According to r²SCAN, a NiMoSi(110) slab [#216] (film thickness 4.0 Å) has a total magnetic moment per atom of 0.00 μB/atom.
At the HSE06 level, a sheet of Sb4SSe2Te3 [Cm] (3 layers) shows a calculated band gap Eg of 0.46 eV.
According to r²SCAN, a neutral Te vacancy in PbSnSTe [R3m] (28-atom cell, from the pure elements) has a defect formation energy of 2.06 eV.
According to LAK, S substituting for B in hexagonal ReB2 [P63/mmc] (1 in 16) (remark: doubtful: it includes the strain energy of another functional's geometry) has a ΔE_sub of 3.37 eV.
In the lab, bulk TiSi (Pnma) shows a band gap of 0 eV (metallic, no gap). At the PBEsol level, a TiSi(010) slab [#65] (film thickness 10.5 Å) shows a calculated band gap Eg of 0.00 eV.
According to PBE, a TiHfSi(001) slab [#63] (film thickness 6.4 Å) has a DOS near EF (about ±0.2 eV) of 1.304 states/eV per atom.
At the SevenNet-l3i5+D3(BJ) (machine-learned potential) level, neutral V_S in MoSSe [#187] (24-atom cell, chemical potentials of the pure elements) shows a defect formation energy of 3.19 eV.
According to MACE-MPA-0 (machine-learned potential), a Mg3P2(11-20) slab [#164] (film thickness 12.4 Å) has a γ_surf of 0.79 J/m^2.
According to MACE-MPA-0 (machine-learned potential), ordered Mg0.25Cd0.25Zn0.5O [#156] has an E_f of -1.74 eV/atom.
In experiments on AgCl (chlorargyrite, Fm-3m), the formation enthalpy is -127.1 kJ/mol, or -0.6587 eV/atom (298.15 K). At the PBE level, AgCl [P63mc] (remark: doubtful: it includes the strain energy of another functional's geometry) shows an E_f of -0.45 eV/atom.
According to LDA, In_Sn in SnSi2O6 [#5] (1 in every 4 substituted) (remark: doubtful: it includes the strain energy of another functional's geometry) has a ΔE_sub of 2.15 eV.
Measurements on bulk MoP (P-6m2) find a band gap of 0 eV (a metal, no gap). At the PW91 level, the (11-20) surface of MoP [P-6m2] (6.5 Å film) shows a calculated band gap Eg of 0.00 eV.
At the PBEsol level, neutral Nb_V in VNbN2 [#25] (supercell of 32 atoms) shows an avg. 1NN radial relaxation around the defect (+ outward, − inward) of 0.045 Å and a maximum host-atom displacement of 0.045 Å.
According to PBE+D3(BJ), As_Se (site 2 of 3) in MoTaSSe3 [#156] (1 in every 12 substituted) has an a-axis length of 3.325 Å, a cell length c of 12.35 Å, an average bond length at the dopant site (3 nearest neighbors) of 2.568 Å and a lattice volume change on a per-atom basis of -0.959 %.
According to rev-vdW-DF2, Cr2O5 [#59] (remark: doubtful) has a V/N of 12.8 A^3/atom.
According to PET-OMAD-S (machine-learned potential), CdHg5Zn2S4Se4 [Amm2] has a G_VRH of 17.01 GPa, an aggregate Young's modulus Y (VRH) of 46.43 GPa, a maximum phonon frequency at Γ (simulation cell) of 276.5 cm^-1, an energy of mixing ΔE_mix (reference states: Cd3ZnS2Se2 and Hg3ZnS2Se2, both in space group Pmm2) of 1.037 meV/atom, a Voigt-Reuss-Hill Poisson ratio ν_VRH of 0.364 and a polycrystalline longitudinal sound velocity of 3.385 km/s.
At the vdW-DF-cx level, a half-Heusler SnPdZr(110) slab (film thickness 11.2 Å) (remark: doubtful: it includes the strain energy of another functional's geometry) shows a γ_surf of 2.02 J/m^2.
At the PBEsol level, Si2CGe [#160] shows a V/N of 15.7 A^3/atom.
According to PBEsol, a neutral Ge vacancy (site 4 of 4) in SiGe [P1] (32-atom cell, Si-rich) has a defect formation energy of 2.88 eV.
At the PBE level, a neutral F interstitial in GeSiO4 [C2221] (24-atom cell) shows a total magnetization of the cell of 1 Bohr magnetons and a maximum local spin moment of 0.339 Bohr magnetons.
At the HSE03 level, an In3As2Sb(11-20) slab [#156] (film thickness 8.8 Å) shows a calculated lowest direct band-gap energy E_dir of 1.233 eV.
At the r²SCAN level, ordered Sc0.75Al0.25N [#139] shows an a-axis length of 4.440 Å and a cell length c of 8.743 Å.
At the PBE level, an alpha-Co(0001) slab (film thickness 10.1 Å) shows an average nearest-neighbor distance of 2.440 Å, an extent of the slab's atomic coordinates along the surface normal of 7.972 Å and a shortest interatomic distance d_min of 2.428 Å.
In experiments on HfTiO4 (orthorhombic alpha-PbO2 type, disordered, Pbcn), the formation enthalpy is -2034 kJ/mol (powder, 298 K, oxide-melt solution calorimetry with tabulated oxide enthalpies). At the PBE level, ordered Hf0.5Ti0.5O2 [#4] (remark: doubtful: it includes the strain energy of another functional's geometry) shows an E_f of -3.28 eV/atom.
At the vdW-DF-cx level, an ordered Mg0.5Zn0.5Se(10-10) slab [#186] (film thickness 7.1 Å) (remark: doubtful: it includes the strain energy of another functional's geometry) shows a γ_surf of 0.65 J/m^2.
At the r2SCAN+D3(BJ) level, a ScInCu2O4(11-20) slab [#164] (film thickness 6.5 Å) shows a γ_surf of 1.26 J/m^2.
According to rev-vdW-DF2, Ge2Si [I4/mmm] has a V/N of 18.6 A^3/atom.
At the PBEsol level, a sheet of Al6Te3SeS2 shows an E_f of -0.48 eV/atom.
According to PBE, Sb substituting for Se (site 1 of 2) in KNaLi2Se2 [P4mm] (1 in 8) has a calculated widest band gap in the vicinity of the Fermi level of 1.090 eV and a calculated electronic gap between occupied and empty levels of 0.000 eV.
According to LDA, orthorhombic GeS [#62] (remark: doubtful) has an electron effective mass of 0.30 m_e.
According to r²SCAN, an AlB2-type NbB2(10-11) slab (film thickness 8.3 Å) has a γ_surf of 1.86 J/m^2.
According to PBE, an ordered NiGe0.5Si0.5(110) slab [#25] (film thickness 4.5 Å) (remark: doubtful: it includes the strain energy of another functional's geometry) has a γ_surf of 0.91 J/m^2.